compound	space group	theory	E_f [eV per atom]	experiment
germanium(IV) sulfide	Fd-3m	r2SCAN	-0.2	GeS2 (P21/c): formation enthalpy = -125 kJ/mol (at 298 K, by fluorine bomb calorimetry)
barium tetraborate	Pnma	r2SCAN	-2.8	-
Ca4MgSn3	I4/mcm	r2SCAN	-0.7	-
CsRb2Au7	Amm2	r2SCAN	-0.3	-
Gd2Ni2Cl	P-6m2	r2SCAN+rVV10	-0.9	-
SnV3O9	Cc	r2SCAN+U	-2.2	-
Ni2TaGa	Fm-3m	r2SCAN	-0.4	-
Ti3InC2	P63/mmc	r2SCAN	-0.9	-
Zn2NiTa2O8	C2/c	r2SCAN	-2.4	-
2H-TaS2	P63/mmc	optB86b-vdW	-1.1	formation enthalpy = -354 kJ/mol, or -1.223 eV/atom (powder, Kubaschewski's thermochemical tables)
Cu2ZnSiSeS3	P1	r2SCAN+rVV10	-0.6	-
Ta2WOs	Fm-3m	r2SCAN	-0.4	-
In6Sn	R-3	r2SCAN	0.0	-
stannite copper cadmium germanium selenide	I-42m	r2SCAN	-0.4	-
Ti3TaGe2C2	P3m1	r2SCAN	-0.8	-
perovskite potassium vanadium trifluoride	Pm-3m	r2SCAN	-3.1	-
A15 trivanadium silicide	Pm-3n	r2SCAN	-0.5	formation enthalpy = -163.3 kJ/mol (powder, 298.15 K, fluorine bomb combustion calorimetry)
Er4CdS2	Cmcm	r2SCAN	-1.4	-
Sc5GeTe5	C2/m	vdW-DF3-opt2	-1.2	-
Sr2Ag2ZrS5	C2/m	r2SCAN	-1.6	-
InPbBi	Pnma	r2SCAN+rVV10	0.0	-
CuAsO4	C2/c	r2SCAN+rVV10	-1.0	-
Sm2AlS	Cmcm	r2SCAN	-1.4	-
Y3Se2S2	C2/m	r2SCAN	-2.3	-
Zr2Be2Zn	Cmmm	r2SCAN	-0.3	-
BaSrHfSnO6	F-43m	r2SCAN+rVV10	-3.1	-
WTeSe	C2/m	rev-vdW-DF2	-0.3	-
half-Heusler ZrRhBi	-	r2SCAN	-0.8	-
Sc2SnTe4	C2/m	vdW-DF3-opt2	-0.9	-
V12Ge3Sb	Pmmm	r2SCAN	-0.3	-
Ca3AuGe3	Pmmn	r2SCAN	-0.7	-
BiCuW2O8	P-1	r2SCAN+rVV10	-1.9	-